When HfZrNb3CN4 in Imm2 (-3% biaxial strain in the (001) plane) is calculated with PET-OMAD-S (machine-learned potential), the E_strain is 31.25 meV atom⁻¹ and the average in-plane stress (tensile positive) is -15.54 GPa.
When Ca₂Zn₃O₅ in No. 71 is calculated with GGA-PBE, the V/N is 12 Å³/atom.
We ran GGA-PBE on B2 RuGa and found that its bulk modulus K is 203 GPa.
We ran WC on 33R-carborundum and found that its V/N is 11 Å³/atom. In the lab, SiC (P3m1) shows a volume of 10.34 Å³/atom (diffraction).
We ran LDA on TiOCl in Pmmn (-3% biaxial strain in the (001) plane) and found that its calculated energy gap is 0.0 eV. In the lab, unstrained TiOCl (Pmmn) shows an optical gap of 2.0 eV (at an unstated temperature, by optical spectroscopy).
When WTeMo₂O₁₂ in No. 75 (biaxially strained by -2.25% in the (100) plane, cell otherwise fixed) is calculated with GGA-PBEsol, the E_strain is 14.21 meV atom⁻¹ and the average in-plane stress (tensile positive) is -8.217 GPa.
We ran EAM (force field) on tetrataenite (NiFe) and found that its V/N is 11 Å³/atom. Experiment gives it a volume of 11.49 Å³/atom (diffraction).
When Ba2ZrTiO6 in Fm-3m (started as R3m) is calculated with r2SCAN+rVV10 (remark: doubtful: it includes the strain energy of another functional's geometry), the ΔHf is -3.6 eV/atom.
When Zn5HgS6 in P3m1 (on the lattice of Cd5HgS6) is calculated with LDA, the conduction-band effective mass is 0.07 m_e.
We ran GGA-PBEsol on Ba₂MnNiO₆ in No. 123 and found that its net spin moment is 0.4 μ_B/atom.
We ran GGA-PBE on Ta2O5 in Cmmm (+3% uniaxial strain along [001]) and found that its calculated smallest valence-to-conduction band gap at the same k-point is 2.517 eV. In the lab, unstrained Ta2O5 (Amm2) shows a band gap of 4.0 eV (powder, diffuse reflectance).
We ran rev-vdW-DF2 on SnSi₂ in No. 139 (remark: doubtful: it includes the strain energy of another functional's geometry) and found that its energy per atom referenced to the I4̄m2 structure is 224.3 meV atom⁻¹.
We ran PW91 on TiNbO₄ in No. 115 (under 3 GPa) and found that its electronic DOS in a window of about ±0.2 eV centered on the Fermi energy is 0.696 states/eV per atom, its spin polarization P close to the Fermi level is 86.42 % and its highest spin magnetic moment among all atomic sites is 0.463 μ_B.
When FeRhNi₂ in No. 25 is calculated with optB86b-vdW (remark: doubtful: it includes the strain energy of another functional's geometry), the ΔHf is 0.0 eV/atom.
We ran GGA-PBEsol on Ti2AgN2 in P4mm (at 10 GPa) and found that its a-axis lattice constant is 3.875 Å, its c is 4.546 Å, its volumetric mass density is 5.634 g/cm^3, its ⟨dNN⟩ is 1.990 Å and its average distance from the Ag site to its first coordination shell is 2.062 Å.
When lithium metatantalate in No. 62 is calculated with SevenNet-l3i5 (machine-learned potential), the ΔHf is -2.6 eV/atom. When LiTaO3 (rhombohedral, R3c) is measured, the formation enthalpy is -1416 kJ/mol (powder, 298 K, oxide melt solution calorimetry with thermochemical cycle).
We ran rev-vdW-DF2 on InGa3N3Sb in P3m1 (-1% biaxial strain in the (0001) plane) and found that its a-axis lattice constant is 3.170 Å, its c is 14.44 Å, its volumetric mass density is 6.445 g/cm^3, its ⟨dNN⟩ is 2.079 Å, its shortest In–neighbor distance in the first coordination shell is 2.243 Å and its longest In bond length in the first coordination shell is 2.243 Å.
We ran GGA-PBE on Cd₂CuO₃ in No. 71 and found that its V/N is 13 Å³/atom.
When Al₃As₂P in No. 36 is calculated with GGA-PBEsol (remark: without LO-TO splitting), the ω_max(Γ) is 420 cm^-1.
When OsRuAl₄ in No. 12 (shear strain of +2.4% between the [010] and [100] directions) is calculated with GGA-PBEsol, the E_strain is 4.472 meV atom⁻¹ and the shearing stress is 4.338 GPa.
When Co2Cr3MnO8 in R-3m is calculated with PBE+U, the ΔHf is -2.0 eV/atom.
When B₂Al₂Sb₃As in No. 160 is calculated with GGA-PBE, the V/N is 23 Å³/atom.
When Mo₃CrN₄ in No. 12 (+1% [0001] uniaxial strain) is calculated with HSE, the calculated energy gap is 0.0 eV.
We ran PW91 on theta-aluminium oxide (remark: without LO-TO splitting) and found that its ω_max(Γ) is 805 cm^-1. In the lab, Al2O3 (corundum, R-3c) shows a highest zone-centre phonon of 751 cm⁻¹ (ceramic, Raman backscattering).